compound & space group & case & method & remark & result & measured \\
\hline
PON & I2$_{1}$2$_{1}$2$_{1}$, no. 24 & temperature: 300 & Boltzmann equation in the hybrid HSE06 & - & average κ$_{L}$ at 300 K (HSE06, BTE) 52.79 W/m-K; lowest principal lattice thermal conductivity (LTC) at 300 K from an HSE06 phonon BTE calculation 46.83 W/m-K; lattice thermal conductivity anisotropy ratio κ$_{max}$/κ$_{min}$ at 300 K (BTE, HSE06) 1.25; mean frequency-normalised phonon linewidth at 300 K from HSE06 Boltzmann transport 0.70 %; relative coherence contribution to the lattice thermal conductivity at 300 K (BTE, HSE06) 0.00 % & - \\
monoclinic ScOF & P21/c & temperature: 300 & Boltzmann equation in the hybrid HSE06 & - & average κ$_{L}$ at 300 K (HSE06, BTE) 7.21 W/m-K; lowest principal lattice thermal conductivity (LTC) at 300 K from an HSE06 phonon BTE calculation 5.72 W/m-K; lattice thermal conductivity anisotropy ratio κ$_{max}$/κ$_{min}$ at 300 K (BTE, HSE06) 1.51; mean frequency-normalised phonon linewidth at 300 K from HSE06 Boltzmann transport 2.10 %; relative coherence contribution to the lattice thermal conductivity at 300 K (BTE, HSE06) 8.26 % & - \\
V2O5 & C2/m & temperature: 300 & Boltzmann equation in the hybrid HSE06 & relaxed again to a c axis 14% longer than its try's & average κ$_{L}$ at 300 K (HSE06, BTE) 3.34 W/m-K; mean frequency-normalised phonon linewidth at 300 K from HSE06 Boltzmann transport 4.64 %; relative coherence contribution to the lattice thermal conductivity at 300 K (BTE, HSE06) 10.09 % & V2O5 (Pmmn): thermal conductivity 4.4 W/(m K) (298 K) \\
Nd$_{2}$O$_{5}$PdPt & Pm & temperature: 300 & Boltzmann equation in the hybrid HSE06 & - & average κ$_{L}$ at 300 K (HSE06, BTE) 6.74 W/m-K; lowest principal lattice thermal conductivity (LTC) at 300 K from an HSE06 phonon BTE calculation 5.79 W/m-K; lattice thermal conductivity anisotropy ratio κ$_{max}$/κ$_{min}$ at 300 K (BTE, HSE06) 1.38; mean frequency-normalised phonon linewidth at 300 K from HSE06 Boltzmann transport 1.17 %; relative coherence contribution to the lattice thermal conductivity at 300 K (BTE, HSE06) 4.36 % & - \\
TaSbO$_{5}$ & P$\bar{1}$, no. 2 & temperature: 300 & Boltzmann equation in the hybrid HSE06 & - & average κ$_{L}$ at 300 K (HSE06, BTE) 16.24 W/m-K; HSE06 lattice thermal conductivity along the least conductive direction at 300 K 12.5 W/m-K; lattice thermal conductivity anisotropy ratio κ$_{max}$/κ$_{min}$ at 300 K (BTE, HSE06) 1.59; mean frequency-normalised phonon linewidth at 300 K from HSE06 Boltzmann transport 1.00 %; relative coherence contribution to the lattice thermal conductivity at 300 K (BTE, HSE06) 1.00 % & - \\
CoIrSb$_{6}$ & C2/m, no. 12 & temperature: 300, grain: 50 & Boltzmann equation in the hybrid HSE06 & k-mesh untested & average κ$_{L}$ at 300 K (HSE06, BTE) 16.46 W/m-K; lowest principal lattice thermal conductivity (LTC) at 300 K from an HSE06 phonon BTE calculation 15.50 W/m-K; lattice thermal conductivity anisotropy ratio κ$_{max}$/κ$_{min}$ at 300 K (BTE, HSE06) 1.13; average lattice thermal conductivity at 300 K for a grain size of 50 nm (HSE06) 4.1 W/m-K & - \\
layered LiNbO$_{2}$ & - & temperature: 300 & Boltzmann equation in the hybrid HSE06 & - & average κ$_{L}$ at 300 K (HSE06, BTE) 17.23 W/m-K; HSE06 lattice thermal conductivity along the least conductive direction at 300 K 4.70 W/m-K; lattice thermal conductivity anisotropy ratio κ$_{max}$/κ$_{min}$ at 300 K (BTE, HSE06) 4.99; mean frequency-normalised phonon linewidth at 300 K from HSE06 Boltzmann transport 1.97 %; relative coherence contribution to the lattice thermal conductivity at 300 K (BTE, HSE06) 1.23 % & - \\
Y2Si7O2 & R-3m & temperature: 300 & Boltzmann equation in the hybrid HSE06 & - & average κ$_{L}$ at 300 K (HSE06, BTE) 18.18 W/m-K; lowest principal lattice thermal conductivity (LTC) at 300 K from an HSE06 phonon BTE calculation 6.85 W/m-K; lattice thermal conductivity anisotropy ratio κ$_{max}$/κ$_{min}$ at 300 K (BTE, HSE06) 3.48; mean frequency-normalised phonon linewidth at 300 K from HSE06 Boltzmann transport 0.82 %; relative coherence contribution to the lattice thermal conductivity at 300 K (BTE, HSE06) 2.22 % & - \\
NiMnF$_{6}$ & R$\bar{3}$, no. 148 & temperature: 300 & Boltzmann equation in the hybrid HSE06 & without scattering by spins & average κ$_{L}$ at 300 K (HSE06, BTE) 5.75 W/m-K; lowest principal lattice thermal conductivity (LTC) at 300 K from an HSE06 phonon BTE calculation 5.05 W/m-K; lattice thermal conductivity anisotropy ratio κ$_{max}$/κ$_{min}$ at 300 K (BTE, HSE06) 1.42 & - \\
RaNiO$_{3}$ & P6$_{3}$/mmc, no. 194 & temperature: 300 & Boltzmann equation in the hybrid HSE06 & - & average κ$_{L}$ at 300 K (HSE06, BTE) 20.18 W/m-K; HSE06 lattice thermal conductivity along the least conductive direction at 300 K 1.78 W/m-K; κ$_{lat}$ anisotropy (most conductive over least conductive direction) at T = 300 K in HSE06 32.0; average frequency-normalised phonon broadening at 300 K at the HSE06 level 2.0 %; relative coherence contribution to the lattice thermal conductivity at 300 K (BTE, HSE06) 1.18 % & - \\
Pb4Al6O12Te & I-43m & temperature: 300 & Boltzmann equation in the hybrid HSE06 & - & average κ$_{L}$ at 300 K (HSE06, BTE) 1.38 W/m-K; lowest principal lattice thermal conductivity (LTC) at 300 K from an HSE06 phonon BTE calculation 1.38 W/m-K; lattice thermal conductivity anisotropy ratio κ$_{max}$/κ$_{min}$ at 300 K (BTE, HSE06) 1.00; mean frequency-normalised phonon linewidth at 300 K from HSE06 Boltzmann transport 5.06 % & - \\
Li$_{2}$BeSiO$_{4}$ & I$\bar{4}$, no. 82 & temperature: 300 & Boltzmann equation in the hybrid HSE06 & - & average κ$_{L}$ at 300 K (HSE06, BTE) 27.38 W/m-K; lowest principal lattice thermal conductivity (LTC) at 300 K from an HSE06 phonon BTE calculation 25.80 W/m-K; lattice thermal conductivity anisotropy ratio κ$_{max}$/κ$_{min}$ at 300 K (BTE, HSE06) 1.18; mean frequency-normalised phonon linewidth at 300 K from HSE06 Boltzmann transport 0.71 %; relative coherence contribution to the lattice thermal conductivity at 300 K (BTE, HSE06) 1.12 % & - \\
KTl$_{2}$La$_{3}$Se$_{6}$ & P$\bar{3}$m1, no. 164 & temperature: 300 & Boltzmann equation in the hybrid HSE06 & - & average κ$_{L}$ at 300 K (HSE06, BTE) 1.06 W/m-K; lowest principal lattice thermal conductivity (LTC) at 300 K from an HSE06 phonon BTE calculation 0.51 W/m-K; lattice thermal conductivity anisotropy ratio κ$_{max}$/κ$_{min}$ at 300 K (BTE, HSE06) 2.62; average frequency-normalised phonon broadening at 300 K at the HSE06 level 3.4 %; relative coherence contribution to the lattice thermal conductivity at 300 K (BTE, HSE06) 12.13 % & - \\
LaTaO$_{4}$ & P2$_{1}$/c, no. 14 & temperature: 300 & Boltzmann equation in the hybrid HSE06 & - & average κ$_{L}$ at 300 K (HSE06, BTE) 1.34 W/m-K; lowest principal lattice thermal conductivity (LTC) at 300 K from an HSE06 phonon BTE calculation 1.16 W/m-K; lattice thermal conductivity anisotropy ratio κ$_{max}$/κ$_{min}$ at 300 K (BTE, HSE06) 1.30; mean frequency-normalised phonon linewidth at 300 K from HSE06 Boltzmann transport 4.37 %; relative coherence contribution to the lattice thermal conductivity at 300 K (BTE, HSE06) 49.93 % & - \\
ZnGaSnAs$_{3}$ & C222$_{1}$, no. 20 & temperature: 300 & Boltzmann equation in the hybrid HSE06 & - & average κ$_{L}$ at 300 K (HSE06, BTE) 18.59 W/m-K; lowest principal lattice thermal conductivity (LTC) at 300 K from an HSE06 phonon BTE calculation 16.80 W/m-K; lattice thermal conductivity anisotropy ratio κ$_{max}$/κ$_{min}$ at 300 K (BTE, HSE06) 1.20; mean frequency-normalised phonon linewidth at 300 K from HSE06 Boltzmann transport 0.80 %; relative coherence contribution to the lattice thermal conductivity at 300 K (BTE, HSE06) 1.00 % & - \\
MgPtO3 & R3c & temperature: 300 & Boltzmann equation in the hybrid HSE06 & - & average κ$_{L}$ at 300 K (HSE06, BTE) 41.52 W/m-K; lowest principal lattice thermal conductivity (LTC) at 300 K from an HSE06 phonon BTE calculation 38.05 W/m-K; lattice thermal conductivity anisotropy ratio κ$_{max}$/κ$_{min}$ at 300 K (BTE, HSE06) 1.27; mean frequency-normalised phonon linewidth at 300 K from HSE06 Boltzmann transport 0.60 %; relative coherence contribution to the lattice thermal conductivity at 300 K (BTE, HSE06) 0.54 % & - \\
SbAs$_{3}$O$_{6}$ & P2$_{1}$, no. 4 & temperature: 300 & Boltzmann equation in the hybrid HSE06+D3 & - & average κ$_{L}$ at 300 K (HSE06, BTE) 1.94 W/m-K; lowest principal lattice thermal conductivity (LTC) at 300 K from an HSE06 phonon BTE calculation 1.02 W/m-K; lattice thermal conductivity anisotropy ratio κ$_{max}$/κ$_{min}$ at 300 K (BTE, HSE06) 3.17; mean frequency-normalised phonon linewidth at 300 K from HSE06 Boltzmann transport 2.25 %; relative coherence contribution to the lattice thermal conductivity at 300 K (BTE, HSE06) 8.57 % & - \\
MgCdSn$_{2}$P$_{4}$ & I$\bar{4}$, no. 82 & temperature: 300 & Boltzmann equation in the hybrid HSE06 & - & average κ$_{L}$ at 300 K (HSE06, BTE) 16.56 W/m-K; lowest principal lattice thermal conductivity (LTC) at 300 K from an HSE06 phonon BTE calculation 16.29 W/m-K; lattice thermal conductivity anisotropy ratio κ$_{max}$/κ$_{min}$ at 300 K (BTE, HSE06) 1.05; mean frequency-normalised phonon linewidth at 300 K from HSE06 Boltzmann transport 0.57 % & - \\
LaFe$_{3}$IrSb$_{12}$ & R$\bar{3}$, no. 148 & temperature: 300 & Boltzmann equation in the hybrid HSE06 & - & average κ$_{L}$ at 300 K (HSE06, BTE) 1.81 W/m-K; lowest principal lattice thermal conductivity (LTC) at 300 K from an HSE06 phonon BTE calculation 1.78 W/m-K; lattice thermal conductivity anisotropy ratio κ$_{max}$/κ$_{min}$ at 300 K (BTE, HSE06) 1.06; mean frequency-normalised phonon linewidth at 300 K from HSE06 Boltzmann transport 1.28 %; relative coherence contribution to the lattice thermal conductivity at 300 K (BTE, HSE06) 10.26 % & - \\
Te$_{2}$O$_{5}$ & P2$_{1}$, no. 4 & temperature: 300 & Boltzmann equation in the hybrid HSE06 & - & average κ$_{L}$ at 300 K (HSE06, BTE) 5.83 W/m-K; HSE06 lattice thermal conductivity along the least conductive direction at 300 K 2.58 W/m-K; κ$_{lat}$ anisotropy (most conductive over least conductive direction) at T = 300 K in HSE06 3.1; average frequency-normalised phonon broadening at 300 K at the HSE06 level 1.5 %; relative coherence contribution to the lattice thermal conductivity at 300 K (BTE, HSE06) 3.58 % & - \\
CsCuO & I4/mmm, no. 139 & temperature: 300 & Boltzmann equation in the hybrid HSE06 & - & average κ$_{L}$ at 300 K (HSE06, BTE) 0.84 W/m-K; lowest principal lattice thermal conductivity (LTC) at 300 K from an HSE06 phonon BTE calculation 0.83 W/m-K; lattice thermal conductivity anisotropy ratio κ$_{max}$/κ$_{min}$ at 300 K (BTE, HSE06) 1.06; mean frequency-normalised phonon linewidth at 300 K from HSE06 Boltzmann transport 4.60 %; relative coherence contribution to the lattice thermal conductivity at 300 K (BTE, HSE06) 18.00 % & - \\
Y$_{3}$ScO$_{6}$ & R$\bar{3}$, no. 148 & temperature: 300 & Boltzmann equation in the hybrid HSE06 & - & average κ$_{L}$ at 300 K (HSE06, BTE) 12.22 W/m-K; HSE06 lattice thermal conductivity along the least conductive direction at 300 K 11.4 W/m-K; lattice thermal conductivity anisotropy ratio κ$_{max}$/κ$_{min}$ at 300 K (BTE, HSE06) 1.11; mean frequency-normalised phonon linewidth at 300 K from HSE06 Boltzmann transport 1.50 %; relative coherence contribution to the lattice thermal conductivity at 300 K (BTE, HSE06) 4.00 % & - \\
barium nickel trioxide & Pnma & temperature: 300 & Boltzmann equation in the hybrid HSE06 & - & average κ$_{L}$ at 300 K (HSE06, BTE) 14.70 W/m-K; HSE06 lattice thermal conductivity along the least conductive direction at 300 K 2.72 W/m-K; κ$_{lat}$ anisotropy (most conductive over least conductive direction) at T = 300 K in HSE06 14.1; average frequency-normalised phonon broadening at 300 K at the HSE06 level 1.3 %; relative coherence contribution to the lattice thermal conductivity at 300 K (BTE, HSE06) 4.40 % & - \\
Ge$_{3}$TeSe$_{2}$ & P3m1, no. 156 & temperature: 300 & Boltzmann equation in the hybrid HSE06 & - & average κ$_{L}$ at 300 K (HSE06, BTE) 2.03 W/m-K; lowest principal lattice thermal conductivity (LTC) at 300 K from an HSE06 phonon BTE calculation 1.12 W/m-K; lattice thermal conductivity anisotropy ratio κ$_{max}$/κ$_{min}$ at 300 K (BTE, HSE06) 2.24; mean frequency-normalised phonon linewidth at 300 K from HSE06 Boltzmann transport 3.30 %; relative coherence contribution to the lattice thermal conductivity at 300 K (BTE, HSE06) 10.23 % & - \\
WB$_{6}$O$_{12}$ & R$\bar{3}$, no. 148 & temperature: 300 & Boltzmann equation in the hybrid HSE06 & - & average κ$_{L}$ at 300 K (HSE06, BTE) 1.83 W/m-K; lowest principal lattice thermal conductivity (LTC) at 300 K from an HSE06 phonon BTE calculation 1.71 W/m-K; lattice thermal conductivity anisotropy ratio κ$_{max}$/κ$_{min}$ at 300 K (BTE, HSE06) 1.20; mean frequency-normalised phonon linewidth at 300 K from HSE06 Boltzmann transport 4.92 %; relative coherence contribution to the lattice thermal conductivity at 300 K (BTE, HSE06) 24.79 % & - \\
Zn$_{2}$AlTaN$_{4}$ & I$\bar{4}$, no. 82 & temperature: 300 & Boltzmann equation in the hybrid HSE06 & - & average κ$_{L}$ at 300 K (HSE06, BTE) 44.41 W/m-K; lowest principal lattice thermal conductivity (LTC) at 300 K from an HSE06 phonon BTE calculation 44.04 W/m-K; lattice thermal conductivity anisotropy ratio κ$_{max}$/κ$_{min}$ at 300 K (BTE, HSE06) 1.02; mean frequency-normalised phonon linewidth at 300 K from HSE06 Boltzmann transport 0.94 %; relative coherence contribution to the lattice thermal conductivity at 300 K (BTE, HSE06) 0.25 % & - \\
CrN$_{2}$ & P6$_{3}$/mmc, no. 194 & temperature: 300 & Boltzmann equation in the hybrid HSE06 & - & average κ$_{L}$ at 300 K (HSE06, BTE) 211.51 W/m-K; lowest principal lattice thermal conductivity (LTC) at 300 K from an HSE06 phonon BTE calculation 196.47 W/m-K; lattice thermal conductivity anisotropy ratio κ$_{max}$/κ$_{min}$ at 300 K (BTE, HSE06) 1.23; mean frequency-normalised phonon linewidth at 300 K from HSE06 Boltzmann transport 0.17 % & - \\
Ba$_{3}$Lu$_{2}$Y$_{2}$O$_{9}$ & R3, no. 146 & temperature: 300 & Boltzmann equation in the hybrid HSE06 & - & average κ$_{L}$ at 300 K (HSE06, BTE) 1.60 W/m-K; lowest principal lattice thermal conductivity (LTC) at 300 K from an HSE06 phonon BTE calculation 1.54 W/m-K; lattice thermal conductivity anisotropy ratio κ$_{max}$/κ$_{min}$ at 300 K (BTE, HSE06) 1.12; average frequency-normalised phonon broadening at 300 K at the HSE06 level 5.7 %; relative coherence contribution to the lattice thermal conductivity at 300 K (HSE06) 29 % & - \\
delafossite CuCrO$_{2}$ & - & temperature: 300 & Boltzmann equation in the hybrid HSE06 & without scattering by spins & average κ$_{L}$ at 300 K (HSE06, BTE) 83.56 W/m-K; lowest principal lattice thermal conductivity (LTC) at 300 K from an HSE06 phonon BTE calculation 77.98 W/m-K; lattice thermal conductivity anisotropy ratio κ$_{max}$/κ$_{min}$ at 300 K (BTE, HSE06) 1.21 & thermal conductivity 5.5 W/(m K) (polycrystal, 300 K) \\
Ni$_{2}$O$_{3}$ & C2/m, no. 12 & temperature: 300 & Boltzmann equation in the hybrid HSE06 & without scattering by spins & average κ$_{L}$ at 300 K (HSE06, BTE) 23.35 W/m-K; lowest principal lattice thermal conductivity (LTC) at 300 K from an HSE06 phonon BTE calculation 8.00 W/m-K; lattice thermal conductivity anisotropy ratio κ$_{max}$/κ$_{min}$ at 300 K (BTE, HSE06) 5.11 & - \\
wurtzite SiC & - & temperature: 300 & Boltzmann equation in the hybrid HSE06 & - & average κ$_{L}$ at 300 K (HSE06, BTE) 530.17 W/m-K; lowest principal lattice thermal conductivity (LTC) at 300 K from an HSE06 phonon BTE calculation 481.89 W/m-K; lattice thermal conductivity anisotropy ratio κ$_{max}$/κ$_{min}$ at 300 K (BTE, HSE06) 1.15; mean frequency-normalised phonon linewidth at 300 K from HSE06 Boltzmann transport 0.13 %; relative coherence contribution to the lattice thermal conductivity at 300 K (BTE, HSE06) 0.01 % & SiC (4H, P63mc): thermal conductivity 4.9 W/(cm K) (300 K) \\
Cu2MoO4 & P-1 & temperature: 300 & Boltzmann equation in the hybrid HSE06 & relaxed again to a b axis 7% longer than its try's & average κ$_{L}$ at 300 K (HSE06, BTE) 1.02 W/m-K; lowest principal lattice thermal conductivity (LTC) at 300 K from an HSE06 phonon BTE calculation 0.51 W/m-K; lattice thermal conductivity anisotropy ratio κ$_{max}$/κ$_{min}$ at 300 K (BTE, HSE06) 2.80; average frequency-normalised phonon broadening at 300 K at the HSE06 level 6.0 %; relative coherence contribution to the lattice thermal conductivity at 300 K (HSE06) 40 % & - \\